Simulation summary

Task: estimate the optB88-vdW result for C$_{3}$H$_{6}$N$_{10}$O$_{3}$ [P1, No. 1] (P = 2 GPa).
Answer: hole mass (harmonic mean over directions) 1.818 m_e

Q: What does HSE06+D3 give for C$_{6}$H$_{8}$O$_{4}$ [P1, No. 1] (remark: doubtful)?
A: The hole mass (harmonic mean over directions) is 4.837 m_e.

Q: What does r²SCAN give for Gd$_{2}$CN$_{2}$O$_{2}$ [P$\bar{3}$m1, No. 164] (+0.75% (0001) biaxial strain)?
A: The hole mass (harmonic mean over directions) is 3.623 m_e, the largest spin moment on one atom is 6.919 μB, the energy relative to the unstrained cell is 1.028 meV/atom and the mean in-plane stress, positive in tension is 1.494 GPa.

Q: What does r²SCAN give for GaAl$_{5}$P$_{5}$As [P3m1, No. 156] (-2.4% (0001) biaxial strain)?
A: The hole mass (harmonic mean over directions) is 0.392 m_e, the energy relative to the unstrained cell is 15.65 meV/atom and the mean in-plane stress, positive in tension is -5.145 GPa.

Q: What does rev-vdW-DF2 give for Ga$_{4}$TeSe$_{3}$ [P6$_{3}$mc, No. 186] (+0.5% strain applied along the [1$\bar{1}$00] axis)?
A: The hole mass (harmonic mean over directions) is 0.119 m_e, the energy relative to the unstrained cell is 0.108 meV/atom and the uniaxial stress, positive in tension is 0.330 GPa.

Q: What does r²SCAN give for MgGa$_{2}$GeN$_{4}$ [Pmm2, No. 25] (remark: doubtful)?
A: The hole mass (harmonic mean over directions) is 1.239 m_e.

Q: What does GGA-PBEsol give for KAgHgS2 [C2/m] (remark: doubtful)?
A: The hole mass (harmonic mean over directions) is 0.209 m_e.

Task: estimate the r²SCAN result for KCd$_{2}$InS$_{4}$ [I$\bar{4}$2m, No. 121] (remark: doubtful: it relaxed to a cell whose proportions differ from the given one's by over 8%).
Answer: hole mass (harmonic mean over directions) 0.687 m_e, shear modulus (Hill average) 9.03 GPa, Young's modulus (Hill average) 24.83 GPa, elastic constant C11 84.28 GPa and elastic constant C12 47.70 GPa

Q: What does LAK give for Ba$_{4}$AsTe$_{2}$I [I4/mmm, No. 139]?
A: The hole mass (harmonic mean over directions) is 0.612 m_e.

Task: estimate the rVV10 result for RbLiPb$_{2}$S$_{3}$ [Cm, No. 8].
Answer: hole mass (harmonic mean over directions) 1.969 m_e

Q: What does AM05 give for KAgO$_{2}$ [Pmmm, No. 47]?
A: The hole mass (harmonic mean over directions) is 1.701 m_e.

Q: What does TM give for NaIrS$_{2}$ [P$\bar{3}$m1, No. 164]?
A: The hole mass (harmonic mean over directions) is 0.925 m_e.

Q: What does GGA-PBEsol give for Y3AsO6 [R-3] (remark: doubtful)?
A: The hole mass (harmonic mean over directions) is 2.346 m_e.

Task: estimate the GGA-PBEsol result for Sc₆InGaAl₄N₁₂ [Cm].
Answer: hole mass (harmonic mean over directions) 0.944 m_e

Task: estimate the DFT-LDA result for CuC$_{4}$N$_{6}$ [P4$_{2}$/mnm, No. 136].
Answer: hole mass (harmonic mean over directions) 2.139 m_e and largest spin moment on one atom 0.632 μB
Experimentally, CuC4N6 (Pnnm) has an ordered moment of 1.05 μB (powder, for Cu).

Q: What does r²SCAN give for tetragonal SrHfO$_{3}$ [I4/mcm, No. 140] (+1.5% strain applied along the [110] axis) (remark: doubtful: two programs disagree under PBEsol)?
A: The hole mass (harmonic mean over directions) is 2.191 m_e.